formula	symmetry	case	functional	remark	result	experiment
Pd5 Zn5 Zr2	Cm	-	r²SCAN	-	near-Fermi-level density of states (DOS, window half-width ≈ 0.4 eV) 0.474 states/eV per atom	-
Fe1 Ru1	R-3m	-	PET-OMat-S (machine-learned potential)	not the ground state	lowest optical phonon frequency at Γ (imaginary shown as negative) 108.9 cm⁻¹	-
aluminum chloride	-	isolated sheet, biaxially strained in plane by +3%	r²SCAN	-	IP 8.44 eV	-
S4 Sn1 Ti1	P3m1	-	GW (G₀W₀@PBE)	-	calculated smallest valence-to-conduction band gap at the same k-point 1.605 eV	-
As1 In2 Sb1	P-4m2	constrained to the In2PSb lattice	PBE	-	lowest optical phonon frequency at Γ (imaginary shown as negative) 36.04 cm⁻¹	-
C2 Mo1 Ta1	P-6m2	under an applied pressure of 3 GPa	PBE	-	average volume per atom 10.6 Å³ per atom	-
B4 Ni2 Rh3	P6_3/mmc	-	PBE	-	average volume per atom 10.1 Å³ per atom	-
Ba1 Bi1 Hg1	P-6m2	-	LDA	-	average volume per atom 33.6 Å³ per atom	-
Cd1 Pb1 S1 Se1	Pmm2	-	PET-OMat-S (machine-learned potential)	without LO-TO splitting	highest Γ-point phonon frequency 211 cm⁻¹	-
zincblende titanium carbide	F-43m	-	PBEsol	-	average volume per atom 12.9 Å³ per atom	TiC (Fm-3m): volume 10.13 Å³/atom (diffraction)
2H-tin disulfide	-	-	PBE+D3(BJ)	-	unit cell dimension a 3.669 Å; unit-cell edge length c 5.806 Å; calculated density 4.484 g/cm3; average distance from each atom to its closest neighbor 2.583 Å; d_min(S–first shell) 2.583 Å; maximum first-shell bond length around sulfur 2.583 Å	a = 3.64 Å (hP3), density 4.5 g/cm³ (288 to 298 K)
Al3 N4 Sc1	P-43m	-	HSE06	-	calculated smallest valence-to-conduction band gap at the same k-point 4.842 eV	-
Nb2 Ni1 Ru1 Si2	R-3m	-	PBE	-	calculated band gap Eg 0.00 eV	-
Pb4 S4 Se1 Sn1	R3m	-	SevenNet-l3i5 (machine-learned potential)	-	lowest optical phonon frequency at Γ (imaginary shown as negative) -30.13 cm⁻¹	-
Br2 Cs1 I1 Pb1	P4/mmm	-1.6% uniaxial strain parallel to [110]	PET-MAD-S 1.6 (machine-learned potential)	-	E_strain 0.723 meV atom⁻¹; uniaxial stress (+ tensile, − compressive) -0.319 GPa	-
Ge1 Si7	Amm2	biaxially strained by -1% in the (100) plane	optB86b-vdW	doubtful	conduction-band effective mass 0.27 m_e	-